DFT results

Calculations on Ta$_2$VRu$_3$ in No. 194 with r2SCAN yield a N(E) within ~0.4 eV of E$_F$ of 1.004 states/eV per atom.
Calculations on barium zinc oxide in No. 152 (-2.4% equibiaxial strain in (10-10)) with mBJ yield a reciprocal of the direction-averaged inverse hole effective mass of 2.788 m0.
Calculations on Rb$_2$BaZn$_2$S$_4$ in No. 1 with BLYP (remark: doubtful: it includes the strain energy of another functional's geometry) yield a total energy with respect to the C2/m-ordered phase of 28.03 meV atom⁻¹.
With PBEsol, we obtain for Ta$_4$IrRhCo$_2$ in No. 38 (fixed Zr$_4$IrRhCo$_2$ cell) a net spin moment of 0.34 μB per atom.
With r2SCAN, we obtain for Y$_5$P in No. 166 a stiffness matrix element C33 of 79.53 GPa, a stiffness matrix element C44 of 15.82 GPa, a polycrystalline Poisson's ratio ν (Hill average) of 0.292, a longitudinal sound velocity v$_l$ (polycrystalline) of 4.101 km s⁻¹, a S-wave velocity of the polycrystalline material of 2.224 km s⁻¹ and a Debye temperature from elastic wave velocities of 234.7 K.
With r2SCAN, we obtain for Mg$_2$Nb$_2$O$_7$ in No. 12 a formation energy per atom of -2.99 eV per atom.
Calculations on GaAl$_2$P$_3$ in No. 156 (+1.6% uniaxial strain parallel to [0001]) with r2SCAN yield an atomic volume of 20.6 A^3/atom.
Calculations on Rb$_2$PbHfSe$_4$ in No. 1 with r2SCAN yield a calculated density of 5.949 g/cm^3, an average nearest-neighbor distance of 2.889 Å, a cell length a of 8.343 Å, a unit cell dimension b of 9.230 Å and a c-axis lattice parameter of 11.30 Å.
With rVV10, we obtain for K$_2$LaSbTe$_3$S in No. 6 (remark: doubtful) an electron effective mass of 0.24 m0.
Calculations on BaCdAsF in P4/nmm with LDA yield an electron effective mass of 0.23 m0.
Calculations on In$_4$NP$_2$As in No. 6 with r2SCAN yield a frequency of the lowest Γ-point optical mode (negative values denote imaginary frequencies) of 47.60 cm-1.
With r2SCAN, we obtain for Cr3Zn3O8 in R-3m a N(E) within ~0.4 eV of E$_F$ of 0.314 states/eV per atom, a spin polarisation near the Fermi level of 99.93 % and a maximum atom-resolved spin moment of 2.665 μB.
Calculations on NaSrPbNbO$_6$ in No. 216 with rev-vdW-DF2 yield an electron effective mass of 0.30 m0.
With r2SCAN, we obtain for NbSn$_3$S$_7$Se in No. 160 a N(E) within ~0.4 eV of E$_F$ of 0.311 states/eV per atom.
Calculations on Nb$_2$SnTe$_6$ in No. 12 with rVV10 yield a N(E) within ~0.2 eV of E$_F$ of 0.539 states/eV per atom.
With DD-r2SCANH, we obtain for AgS$_2$TaO$_7$ in No. 63 an optical absorption threshold at 10 per micron of 5.970 eV, an optical reflectivity at a wavelength of 589 nm of 9.548 %, an index of refraction n for 589 nm light of 1.894, an imaginary part of the refractive index at 589 nm of 0.000, an index of refraction n for 193 nm light of 2.399 and an imaginary part of the refractive index at 193 nm of 0.343.
Calculations on scandium disilicide in No. 225 with HSE06 yield a N(E) within ~0.2 eV of E$_F$ of 0.360 states/eV per atom and an average v$_F$ of 9.316 10⁵ m/s.
Calculations on Al$_3$In$_2$P$_2$Sb$_3$ in No. 8 with r2SCAN yield a formation energy per atom of -0.35 eV per atom.
With HSE06, we obtain for Hf$_2$V$_2$C$_3$N in No. 166 a stiffness matrix element C33 of 545.8 GPa, a stiffness matrix element C44 of 216.8 GPa, a polycrystalline Poisson's ratio ν (Hill average) of 0.210, a longitudinal sound velocity v$_l$ (polycrystalline) of 7.430 km s⁻¹, a S-wave velocity of the polycrystalline material of 4.502 km s⁻¹ and a Debye temperature from elastic wave velocities of 678.8 K.
Calculations on VZnGa in P63/mmc (at 3 GPa) with OFR2 yield a N(E) within ~0.2 eV of E$_F$ of 0.604 states/eV per atom, a spin polarisation near the Fermi level of 36.11 % and a maximum atom-resolved spin moment of 1.108 μB.
Calculations on PtSeTe in No. 12 with vdW-DF3-opt1 yield an atomic volume of 22.9 A^3/atom.
With r2SCAN, we obtain for Ru2CoPt4Cu in P4/mmm (-0.5% biaxial strain in the (001) plane) a N(E) within ~0.2 eV of E$_F$ of 0.900 states/eV per atom, a spin polarisation near the Fermi level of -18.93 % and a maximum atom-resolved spin moment of 2.267 μB.
Calculations on C10H3Br2Cl2IN2 in P1 (at 1 GPa) with HISS (remark: doubtful) yield an electron effective mass of 3.37 m0.
With HSE06, we obtain for Zr$_3$Ga$_2$ in No. 127 an atomic volume of 19.9 A^3/atom. Experiment gives it a volume of 19.94 Å³/atom (diffraction).
With SevenNet-0 (machine-learned potential), we obtain for Ti$_4$Cr$_3$C$_2$N$_5$ in No. 160 an atomic volume of 9.3 A^3/atom.
With LDA, we obtain for Ag4In3 in I4/mmm (at 20 GPa) a N(E) within ~0.2 eV of E$_F$ of 0.251 states/eV per atom.
With SG4, we obtain for Ti$_4$VIn$_3$ in No. 139 (+1% uniaxial strain parallel to [100]) a N(E) within ~0.2 eV of E$_F$ of 0.623 states/eV per atom, an E$_{strain}$ of 0.519 meV atom⁻¹ and a uniaxial stress (+ tensile, − compressive) of 0.990 GPa.
Calculations on Sr$_2$Cu$_2$MgO$_2$Se$_2$ in No. 139 (4 GPa) with revTPSS yield a calculated lowest direct bandgap of 1.460 eV.
Calculations on Mg$_6$RuS$_6$O$_2$ in No. 139 with HSE06 yield a calculated E$_{gap}$ of 2.17 eV.
Calculations on CaSn$_2$Te$_3$ in No. 164 with HSE06 yield an electron effective mass of 0.18 m0.
With evGW0@r2SCAN, we obtain for Li5CoSeO2 in P4/mmm a calculated E$_{gap}$ of 1.23 eV.
Calculations on Cu$_3$AgGa$_2$Al$_2$Te$_8$ in No. 5 (-0.8% equibiaxial strain in (001)) with HSE06 yield a calculated E$_{gap}$ of 0.97 eV.